PBE gives the mercury zinc telluride Hg2ZnTe3 (C2, no. 5) (uniaxial strain ε = +0.5% along [100]) an atomic volume of 31.8 Å^3/atom.
CHGNet 0.3.0 (machine-learned potential) gives the silver lithium sulfide Ag3LiS2 (Ibam, no. 72) (uniaxial strain ε = -1.5% along [100]) an atomic volume of 21.6 Å^3/atom.
rigid-ion Morse (force field) gives Ba3ZrTi2O9 (Cmm2) (at 7.5 GPa) (remark: doubtful) an atomic volume of 12.9 Å^3/atom.
r²SCAN predicts that 2H-copper(I) gallium oxide (P6_3/mmc, no. 194) (biaxially strained by +1% in the (0001) plane) has an atomic volume of 11.1 Å^3/atom. As measured, unstrained CuGaO2 (R-3m) has a volume of 11.32 Å³/atom (diffraction).
PBE gives the tungsten tantalum oxide W3TaO8 (P2/m, no. 10) an atomic volume of 11.4 Å^3/atom.
PBEsol predicts that copper manganese tin selenide (Cu2MnSnSe4) (Fmm2, no. 42) has an atomic volume of 23.6 Å^3/atom.
MACE-MPA-0 (machine-learned potential) predicts that the cesium rubidium fluoride Cs2RbF3 (I4/mmm, no. 139) (biaxially strained by +2.4% in the (110) plane) has an atomic volume of 27.6 Å^3/atom.
SevenNet-l3i5 (machine-learned potential) predicts that HfSi2O6 (C222, no. 21) has an atomic volume of 17.2 Å^3/atom.
r²SCAN predicts that the Al-Mo compound AlMo (Cmmm, no. 65) has an atomic volume of 15.6 Å^3/atom.
PET-OMat-S (machine-learned potential) predicts that the hafnium vanadium silicide HfVSi2 (Pmmm, no. 47) has an atomic volume of 15.4 Å^3/atom.
PBEsol gives Si3C (P3m1, no. 156) (biaxially strained by +2.4% in the (0001) plane) an atomic volume of 15.4 Å^3/atom.
MACE-MPA-0 (machine-learned potential) predicts that Ga2PAs (Cm, no. 8) (uniaxial strain ε = -0.8% along [001]) has an atomic volume of 22.2 Å^3/atom.
PBE gives In4As3P (P-43m, no. 215) (biaxially strained by +0.8% in the (001) plane) an atomic volume of 29.0 Å^3/atom.
PBEsol+SOC predicts that the titanium germanide TiGe (F-43m, no. 216) has an atomic volume of 24.0 Å^3/atom.
LDA gives CrSi2 (P6422) (-1.5% biaxial strain in the (0001) plane) an atomic volume of 11.0 Å^3/atom. Measurements on unstrained CrSi2 (P6422) find a volume of 12.02 Å³/atom (diffraction).
PBEsol predicts that LiZnNbO4 (P4122) (-0.8% uniaxial strain along [001]) has an atomic volume of 10.9 Å^3/atom. Experimentally, unstrained LiZnNbO4 (P4122) has a volume of 11.07 Å³/atom (293 K, diffraction).
rev-vdW-DF2 predicts that MoWSTe3 (P3m1, no. 156) (biaxially strained by -2.4% in the (0001) plane) has an atomic volume of 22.4 Å^3/atom.
PBEsol predicts that the magnesium aluminum hafnium oxide MgAl2HfO6 (Imm2, no. 44) has an atomic volume of 9.5 Å^3/atom.
r²SCAN predicts that Pb6SeS2Te3 (P31m, no. 157) has an atomic volume of 39.2 Å^3/atom.
PET-OMat-S (machine-learned potential) predicts that Sr3HfSn2S9 (Cmmm) has an atomic volume of 25.3 Å^3/atom.
PBE gives marcasite iron ditelluride (uniaxial strain ε = -2% along [010]) an atomic volume of 21.1 Å^3/atom. Measurements on unstrained FeTe2 (Pnnm) find a volume of 21.44 Å³/atom (diffraction).
PBEsol gives the cadmium zinc selenide CdZn4Se5 (R3m, no. 160) an atomic volume of 23.5 Å^3/atom.
PBE predicts that hcp elemental silver has an atomic volume of 17.9 Å^3/atom. Experiment gives it a volume of 17.81 Å³/atom (diffraction).
PBEsol gives cesium lead tribromide (CsPbBr3) (Amm2, no. 38) (uniaxial strain ε = -1.2% along [010]) an atomic volume of 38.9 Å^3/atom. When unstrained CsPbBr3 (Pnma) is measured, the volume is 39.66 Å³/atom (293 K, diffraction).
PBEsol predicts that Ba2ZrTiO6 (P4/mmm) (+1% biaxial strain in the (100) plane) has an atomic volume of 13.8 Å^3/atom.
LDA predicts that Na5PF2 (P4/mmm, no. 123) (under 12 GPa pressure) has an atomic volume of 14.4 Å^3/atom.
PET-MAD-S 1.6 (machine-learned potential) gives AlIn2SbAs2 (I-4m2, no. 119) an atomic volume of 28.4 Å^3/atom.
MEAM (force field) predicts that the Ni-Pt compound NiPt (R-3m, no. 166) (uniaxial strain ε = +1.2% along [0001]) has an atomic volume of 13.3 Å^3/atom.
WC predicts that PbSbAsO6 (P312, no. 149) (biaxially strained by +1% in the (0001) plane) has an atomic volume of 14.1 Å^3/atom.
PBE gives yttrium orthotantalate (YTaO4) (P-4m2, no. 115) an atomic volume of 11.6 Å^3/atom. In the lab, YTaO4 (P2/c) shows a volume of 12.25 Å³/atom (diffraction).
PET-OMat-S (machine-learned potential) gives the nickel hafnium zirconium silicide Ni4HfZrSi4 (Cmmm, no. 65) (uniaxial strain ε = +1% along [010]) an atomic volume of 13.7 Å^3/atom.
PBE gives PbSi4C5 (R3m, no. 160) an atomic volume of 11.9 Å^3/atom.